Calculated properties

PET-OMat-S (machine-learned potential) gives NiRu3Si8 [Pm-3m] a cell volume per atom of 15 Å3/atom.
DFT (PBEsol) gives Ba3Sc2O6 [I4/mmm] a cell volume per atom of 16 Å3/atom.
DFT (PBEsol) gives B2 YRh [Pm-3m] a cell volume per atom of 19 Å3/atom. In the lab, it shows a volume of 19.77 Å³/atom (diffraction).
EAM (force field) gives PtNiCuAl2 [P3m1] a cell volume per atom of 15 Å3/atom.
DFT (PBEsol) gives AgCoO2 [R-3m] a cell volume per atom of 11 Å3/atom.
r2SCAN meta-GGA predicts that cadmium tin diphosphide chalcopyrite has a cell volume per atom of 26 Å3/atom.
DFT (PBEsol) gives CsRbF2 [P4/mmm] a cell volume per atom of 24 Å3/atom.
DFT (PBE) predicts that InAgTe2 [P-42_1m] has a cell volume per atom of 30 Å3/atom. Experiment gives InAgTe2 (I-42d) a volume of 33.02 Å³/atom (diffraction).
SevenNet-l3i5 (machine-learned potential) gives ZrTi2 [P-6m2] a cell volume per atom of 19 Å3/atom.
PET-MAD-S 1.6 (machine-learned potential) predicts that PtCoOSe [R3m] has a cell volume per atom of 14 Å3/atom.
DFT (PBE) gives Ba3SrS4 [Pm-3m] a cell volume per atom of 32 Å3/atom.
MACE-MPA-0 (machine-learned potential) gives MnFeTi4O8 [F-43m] a cell volume per atom of 12 Å3/atom.
PW91 predicts that VCoSi [F-43m] has a cell volume per atom of 13 Å3/atom. As measured, VCoSi (Pnma) has a volume of 12.23 Å³/atom (293 K, diffraction).
PET-MAD-S 1.6 (machine-learned potential) gives Cd10SeSTe8 [Pm] a cell volume per atom of 34 Å3/atom.
DFT (PBEsol) predicts that MgCd3SSeTe2 [Pmm2] has a cell volume per atom of 30 Å3/atom.
DFT (PBE) predicts that NaLi2Ag2F5 [Imm2] has a cell volume per atom of 13 Å3/atom.
DFT (PBEsol) predicts that Tl2SrPbI6 [C2/m] has a cell volume per atom of 40 Å3/atom.
DFT (PBEsol) predicts that Rb2MgZnH6 [Fm-3m] has a cell volume per atom of 13 Å3/atom.
PBE+D3(BJ) gives AlGaB2N2As2 [Pmm2] a cell volume per atom of 15 Å3/atom.
r2SCAN meta-GGA predicts that CdAsP [I212121] has a cell volume per atom of 24 Å3/atom.
rigid-ion Morse (force field) gives cubic barium zirconium oxide [Pm-3m] a cell volume per atom of 15 Å3/atom. When it is measured, the volume is 14.73 Å³/atom (diffraction).
DFT (PBE) predicts that CuCd2ScS4 [I-42m] has a cell volume per atom of 23 Å3/atom.
DFT-LDA predicts that boron monophosphide (BP) [Fmm2] has a cell volume per atom of 16 Å3/atom. Experiment gives BP (F-43m) a volume of 11.77 Å³/atom (diffraction).
MACE-MPA-0 (machine-learned potential) predicts that spinel cadmium aluminum oxide has a cell volume per atom of 11 Å3/atom.
rev-vdW-DF2 gives Zr2CN [P4/mmm] a cell volume per atom of 12 Å3/atom.
DFT (PBE) predicts that In3Ga3AlBN8 [Cm] has a cell volume per atom of 12 Å3/atom.
PET-MAD-S 1.6 (machine-learned potential) predicts that CdH2 [Fm-3m] has a cell volume per atom of 10 Å3/atom.
DFT (PBE) gives BaPbSr2Hf4O12 [I4/mmm] a cell volume per atom of 14 Å3/atom.
DFT (PBE) gives Ba4SeS3 [Pm-3m] a cell volume per atom of 34 Å3/atom.
DFT (PBE) predicts that In2GaTe3 [Immm] has a cell volume per atom of 29 Å3/atom.
DFT-LDA predicts that HfZr2TiO8 [P-42m] has a cell volume per atom of 10 Å3/atom.
r2SCAN meta-GGA gives chalcopyrite cadmium germanium diarsenide a cell volume per atom of 25 Å3/atom.